Simulation summary

Mn6Mo2W (Fmmm, #69)
functional: GAM
remark: doubtful
N(E) within ~0.4 eV of EF: 1.091 states/eV per atom
spin polarisation of the electronic states near the Fermi level: -30.00 %
highest spin moment of any atom: 3.168 μ_B

Mn2AlSi (I4mm, #107)
functional: DFT-PBEsol
lowest Γ-point phonon frequency excluding acoustic modes (imaginary reported as negative): 175.3 1/cm

Hf3MoCN3 (Amm2, #38)
functional: MACE-MPA-0 (machine-learned potential)
compression modulus: 259 GPa

Cs2CdZnF6 (Fm-3m)
functional: hybrid DFT (HSE06)
computed E_gap: 5.69 eV

MgMn3OTe3 (C2, #5)
functional: hybrid DFT (HSE06)
net magnetization: 0.00 μB per atom

Li6Cl2I3Br (P1, #1)
functional: DFT (r2SCAN)
CBM effective mass: 0.42 m₀

AgInSiSe4 (I-4, #82)
functional: r2SCAN+SOC
E_f: -0.53 eV per atom

La3Y3Hg3Mg2Al (Imm2, #44)
functional: MACE-MPA-0 (machine-learned potential)
E_f: -0.34 eV per atom

Ti2FeB6 (R-3m, #166)
functional: DFT (LDA)
net magnetization: 0.00 μB per atom

VZn2Ga (P4/mmm, #123)
functional: hybrid DFT (HSE06)
elastic Debye temperature θD: 458.3 K

Fe3As2 (P-3m1, #164), with the lattice vectors of Ru3As2
functional: DFT-PBEsol
remark: doubtful
N(E) within ~0.2 eV of EF: 1.035 states/eV per atom
spin polarisation of the electronic states near the Fermi level: -18.63 %
highest spin moment of any atom: 2.376 μ_B

Y2Ru2Zn (Immm, #71)
functional: WC
N(E) within ~0.2 eV of EF: 0.834 states/eV per atom

Y5InN6 (P2/m, #10)
functional: hybrid DFT (HSE06)
computed E_gap: 1.62 eV

BaB2HfO6 (R-3, #148)
functional: MACE-MPA-0+D3(BJ) (machine-learned potential)
mean atomic volume: 13.1 Å³ per atom
experiment: BaB2HfO6 (R3c): volume 13.00 Å³/atom (295 K, diffraction)

MoGe (P2_13, #198)
functional: PET-OMAD-S (machine-learned potential)
mean atomic volume: 15.1 Å³ per atom

Ba2GaO3Br (P4/nmm, #129), with the lattice vectors of Ba2InO3Br
functional: PBEsol+D3(BJ)
computed E_gap: 1.28 eV

TiCu2Ge (P4/mmm)
functional: hybrid DFT (HSE06)
E_f: -0.27 eV per atom

ScZrPSe (R3m)
functional: DFT (r2SCAN)
remark: doubtful
basal-plane resistivity due to electron-phonon scattering at room temperature: 37.84 uOhm cm
c-axis electron-phonon resistivity at room temperature: 114.4 uOhm cm
electron-phonon coupling strength λ: 0.184
electron mean free path (EMFP) at room temperature: 9.738 nm

BeCdSnSiP4 (I-4, #82)
functional: DFT (r2SCAN)
remark: without LO-TO splitting
highest Γ-point phonon frequency: 506 1/cm

Cs2NaP (P6_3/mmc, #194)
functional: GW (G₀W₀@PBE)
computed E_gap: 0.91 eV

RbIF (I4/mmm, #139)
functional: DFT (r2SCAN)
remark: without LO-TO splitting
highest Γ-point phonon frequency: 262 1/cm

C40 VSi2 (P6222), +2% biaxial strain in the (11-20) plane
functional: SCAN
N(E) within ~0.2 eV of EF: 0.566 states/eV per atom
E_strain: 14.79 meV/atom
average of the two in-plane principal stresses (tension taken as positive): 8.965 GPa

BS (Fm-3m, #225)
functional: DFT (LDA)
N(E) within ~0.2 eV of EF: 0.292 states/eV per atom
avg. Fermi velocity vF: 12.55 10⁵ m/s
energy relative to the R3m phase: 1077 meV/atom

Zn3Hg2Te5 (R3m, #160)
functional: DFT (LDA)
mean atomic volume: 29.9 Å³ per atom

TaIr2Ni (P4/mmm, #123)
functional: DFT (r2SCAN)
crystal density: 18.47 g cm⁻³
mean nearest-neighbor separation: 2.686 Å
length of lattice vector a: 3.892 Å
unit cell dimension c: 3.704 Å
Ir-site bond length averaged over the 12 nearest neighbours: 2.708 Å

CdLa2SiO6 (R-3, #148), with the lattice vectors of MgLa2SiO6
functional: DFT-PBEsol
computed E_gap: 4.40 eV

Ga5N4Sb (Cm, #8)
functional: MACE-MPA-0 (machine-learned potential)
remark: without LO-TO splitting
highest Γ-point phonon frequency: 488 1/cm

Au2CdGeTe4 (I-42m, #121)
functional: optB88-vdW
computed E_gap: 0.00 eV

V2Te (P4/nmm, #129)
functional: r2SCAN+D3(BJ)
N(E) within ~0.2 eV of EF: 0.834 states/eV per atom

Hg3Mg2Se5 (R3m, #160)
functional: SevenNet-0 (machine-learned potential)
E_f: -0.61 eV per atom

ZrAuIn (Cmcm, #63)
functional: optB88-vdW
N(E) within ~0.2 eV of EF: 0.454 states/eV per atom

Li5PS (P4/mmm, #123)
functional: DFT-PBEsol
CBM effective mass: 0.51 m₀